{"formula": "zirconia", "sg": "Pa-3, cubic", "xc": "DFT-r2SCAN", "mean atomic volume [Å^3/atom]": 12, "experiment": "ZrO2 (P21/c): volume = 11.70 Å³/atom (diffraction)"}
{"formula": "cesium perchlorate", "sg": "I41/amd, tetragonal", "xc": "DFT-r2SCAN", "mean atomic volume [Å^3/atom]": 19, "experiment": "CsClO4 (F-43m): volume = 21.01 Å³/atom (diffraction)"}